Calculated properties

Within HSE06@PBE, Al3B3N5As (Cm) is found to have a computed smallest direct gap of 1.867 eV.
trigonal ordered SnS1.25Se0.75 (P3m1) ((0001) in-plane biaxial strain of +2%) was studied in HSE03, where its computed smallest direct gap equals 1.256 eV. In experiments on unstrained SnS1.25Se0.75 (alloy, P-3m1), the optical gap is 1.71 eV (300 K, piezoreflectance).
Within DFT (PBEsol), monoclinic ordered Li2MgSi0.5Ge0.5O4 (Pm) is found to have a computed smallest direct gap of 4.262 eV.
cubic ordered Si0.625Ge0.375 (P-43m) was studied in PBE0@PBE, where its computed smallest direct gap equals 1.659 eV.
Within HSE06@PBE, K2Na2OBr2 (I4/mmm) is found to have a computed smallest direct gap of 2.680 eV.
Within r2SCAN meta-GGA, TiSiC2 (P3m1) is found to have a computed smallest direct gap of 1.244 eV.
fluorite titanium dioxide (Fm-3m) (pressurized to 7.5 GPa) was studied in GFN1-xTB (tight binding), where its computed smallest direct gap equals 0.497 eV. In the lab, TiO2 (anatase, I41/amd) at ambient pressure shows a smallest direct gap of 3.5 eV.
Within HSE06@PBE, tetragonal Bi2O2Se (bismuth oxyselenide) (I4/mmm) (+1.6% biaxial strain in (001), no Poisson relaxation) is found to have a computed smallest direct gap of 2.010 eV.
Within DFT (PBE), rhombohedral Bi2Te3 (bismuth telluride) (R-3m) is found to have a computed smallest direct gap of 0.230 eV. Experimentally, it has a smallest direct gap of 0.18 eV.
monoclinic Li2 S4 Sc1 Y1 (C2/m) (at the lattice parameters of Li2ScBiS4) was studied in GW (G₀W₀@PBE), where its computed smallest direct gap equals 3.501 eV.
trigonal C8 Si7 Ti1 (P3m1) was studied in PBE0, where its computed smallest direct gap equals 3.002 eV.
Within DFT (PBEsol), cubic RbBr (rubidium bromide) (Fm-3m) (at the lattice parameters of RbI) is found to have a computed smallest direct gap of 3.755 eV. When unstrained RbBr (NaCl structure, Fm-3m) is measured, the band gap is 7.51 eV.
Within DFT (PBEsol), PbFCl-type SrFBr (-3% strain along [110], no Poisson relaxation) is found to have a computed smallest direct gap of 4.941 eV.
cubic H6 Na2 Pt1 (Fm-3m) ((001) in-plane biaxial strain of +2%) was studied in HSE06@PBE, where its computed smallest direct gap equals 5.253 eV.
Sc4Se3Te3 (C2) (+2.4% shear strain between [010] and [001]) was studied in DFT (PBEsol), where its computed smallest direct gap equals 0.718 eV.
wurtzite InP (P63mc) was studied in PW91, where its computed smallest direct gap equals 0.510 eV. When InP (P63mc) is measured, the band gap is 1.42 eV (nanostructure, 300 K, photoluminescence).